DFT results

Formula; Space group; Theory; Remark; Result; lab value
AlScGe2O7; No. 5; MACE-MPA-0+D3(BJ) (machine-learned potential); -; energy of formation -2.60 eV/atom; -
W5Ag3; Cmm2; EAM (force field); without LO-TO splitting; top optical phonon 229 cm-1; -
Nb3VO8; Pmmm; SevenNet-l3i5 (machine-learned potential); -; "shear modulus (Hill average) 59.32 GPa; Young's modulus (Hill average) 160.1 GPa; Poisson's ratio (Hill average) 0.349; longitudinal speed of sound in a polycrystal 6.979 km/s; transverse speed of sound in a polycrystal 3.359 km/s; elastic Debye temperature 490.5 K"; -
AgAu; No. 51; r²SCAN; -; theoretical band gap 0.00 eV; -
MnFe2Al; No. 139; GGA-PBEsol; -; "lattice constant a 3.974 Å; lattice constant c 5.610 Å; density 7.258 g/cm³; mean distance to the nearest neighbour 2.432 Å"; -
Pb; No. 139; rVV10; -; volume 32.4 Å³/atom; Pb (Fm-3m): volume = 30.33 Å³/atom (diffraction)
Co5CuAl6; No. 65; GGA-PBEsol; -; "density of states within about 0.4 eV of the Fermi level 0.545 states/eV per atom; spin polarisation near the Fermi level 6.17 %; shear modulus (Hill average) 78.62 GPa; Young's modulus (Hill average) 205.6 GPa; largest spin moment on one atom 0.220 μB; Poisson's ratio (Hill average) 0.308"; -
CaI2; No. 62; CHGNet 0.3.0 (machine-learned potential); -; volume 46.0 Å³/atom; -